DFT (r2SCAN) gives intermetallic LaRuSn₃ (Pm3̄n, #223) an atomic volume of 23.7 Å^3/atom. Experimentally, LaRuSn3 (Pm-3n) has a volume of 23.34 Å³/atom (diffraction).

r2SCAN+U gives intermetallic ErZrRu₂ (Fm3̄m, #225) an atomic volume of 18.0 Å^3/atom.

DFT (r2SCAN) gives Li4Zr5N7 (P-3m1) an atomic volume of 10.8 Å^3/atom.

r2SCAN+rVV10 gives chalcopyrite ZnSiAs₂ (I4̄2d, #122) an atomic volume of 21.2 Å^3/atom.

LAK predicts that Gd5Zn2As3O5 (P3m1) has an atomic volume of 18.1 Å^3/atom.

PBE0 predicts that ordered CsRb₁.₅K₀.₅TaO₄ (R3, #146) has an atomic volume of 24.3 Å^3/atom.

r2SCAN+D4 gives ZnCN₂ (R3̄m, #166) an atomic volume of 10.5 Å^3/atom. Measurements on ZnCN2 (I-42d) find a volume of 13.16 Å³/atom (293 K, diffraction).

vdW-DF3-opt2 gives NbTeS₄ (P2₁/c, #14) an atomic volume of 24.9 Å^3/atom.

DFT (r2SCAN) predicts that intermetallic Ba₂YGa (Cmcm, #63) has an atomic volume of 44.6 Å^3/atom.

DFT (r2SCAN) predicts that Cs2NiAs2 (Cmcm) has an atomic volume of 32.4 Å^3/atom.

r2SCAN+rVV10 gives the lithium magnesium selenide Li₂MgSe₂ (P4₂/nmc, #137) an atomic volume of 21.0 Å^3/atom.

DFT (r2SCAN) gives stannite-type Cu₂HgSiTe₄ an atomic volume of 28.0 Å^3/atom.

r2SCAN+rVV10 predicts that the mercury sulfide HgS (Pnma, #62) has an atomic volume of 24.4 Å^3/atom. When HgS (F-43m) is measured, the volume is 25.05 Å³/atom (diffraction).

HSE06+D3 gives Cu₂GeSiHI₃ (P3m1, #156) an atomic volume of 24.2 Å^3/atom.

r2SCAN+rVV10 predicts that SiTe₂ (I4̄2d, #122) has an atomic volume of 33.2 Å^3/atom.

hybrid DFT (HSE06) gives ZnAlON (Pmc2₁, #26) an atomic volume of 11.1 Å^3/atom.